matlockite-type barium chloride fluoride
functional: DFT (r2SCAN)
orientation-averaged shear modulus G: 20.9 GPa
Young's modulus (isotropic average): 54.4 GPa
Poisson coefficient ν in the isotropic approximation: 0.304
elastic tensor component C11: 76.9 GPa
elastic tensor component C13: 36.6 GPa
elastic tensor component C33: 64.3 GPa
experiment: C11 71.9 GPa (sound velocities), C13 31.9 GPa (sound velocities), C33 65.6 GPa (sound velocities)

cubic nickel chromite
functional: optB88-vdW
orientation-averaged shear modulus G: 31.1 GPa
Young's modulus (isotropic average): 88.3 GPa
Poisson coefficient ν in the isotropic approximation: 0.421
elastic tensor component C11: 200 GPa
elastic tensor component C12: 178 GPa
elastic tensor component C13: 178 GPa
experiment: C11 252 GPa (spinel), C12 140 GPa (spinel)

α-antimony(III) telluride
functional: DFT (LDA)
orientation-averaged shear modulus G: 27.7 GPa
Young's modulus (isotropic average): 68.6 GPa
Poisson coefficient ν in the isotropic approximation: 0.239
elastic tensor component C11: 87.2 GPa
elastic tensor component C12: 21.5 GPa
elastic tensor component C13: 30.8 GPa
experiment: shear modulus 18 GPa (polycrystal, 300 K, resonant ultrasound), Young's modulus 45 GPa (polycrystal, 300 K, resonant ultrasound)

A15 trichromium silicide
functional: MS2
orientation-averaged shear modulus G: 167 GPa
Young's modulus (isotropic average): 416 GPa
Poisson coefficient ν in the isotropic approximation: 0.242
elastic tensor component C11: 541 GPa
elastic tensor component C12: 133 GPa
elastic tensor component C13: 133 GPa
experiment: shear modulus 137 GPa, Young's modulus 350 GPa, Poisson's ratio 0.286, C11 415.5 GPa (single crystal, ultrasonic wave speeds), C12 98.7 GPa